Simulation summary

PbCl2, free-standing 2D crystal / PET-OMAD-S (machine-learned potential) / mean in-plane Young's modulus of the sheet: 14.09 N/m
Co3SeSn2S (#160) / PET-OMat-S (machine-learned potential) / volume: 16 Å³ per atom
BiSbS3, free-standing 2D crystal / PBE / ionization potential: 6.0 eV
MoWS4 (#187), ε_biax = +0.5% in the (0001) plane / r2SCAN / calculated smallest direct gap: 1.649 eV [lab value: unstrained Mo0.5W0.5S2 (alloy, P63/mmc): smallest direct gap 1.86 eV (300 K, A exciton transition energy, exciton binding not added)]
GeC (#166) / PBE+D3(BJ) / lattice constant a: 3.227 Å / density: 4.537 g/cm³ / mean distance to the nearest neighbour: 1.863 Å / shortest distance from Ge to its first shell of neighbours: 1.863 Å / longest distance from Ge to its first shell of neighbours: 1.863 Å
InGa3TeSe3 (#156) / r2SCAN+D3(BJ)-ATM / bulk modulus: 27 GPa
Al2PAs (#115) / PET-OMAD-S (machine-learned potential) (remark: without LO-TO splitting) / top optical phonon: 409 cm⁻¹
CdCO (#24), ε_biax = +1% in the (001) plane / PBEsol / longest distance from C to its first shell of neighbours: 1.430 Å / strain normal to the (001) plane: -0.811 %
ZnS (#186), under uniaxial strain of +1.5% in the [0001] direction / PBEsol / volume: 19 Å³ per atom [lab value: unstrained ZnS (16-layer polytype, P63mc): volume 19.78 Å³/atom (diffraction)]
HfZrTi2Si2Ge2 (#6), ε_biax = -3% in the (100) plane / PBEsol / calculated band gap: 0.0 eV
FeAlF5 (#71), under uniaxial strain of +1.5% in the [010] direction / PBEsol / longest distance from Fe to its first shell of neighbours: 1.931 Å / mean transverse strain: -0.207 %
ZnSnAs2 (#122), lattice parameters set to ZnSnSb2 values / PBEsol / mean distance to the nearest neighbour: 2.693 Å / mean distance from the As site to its 4 nearest neighbours: 2.724 Å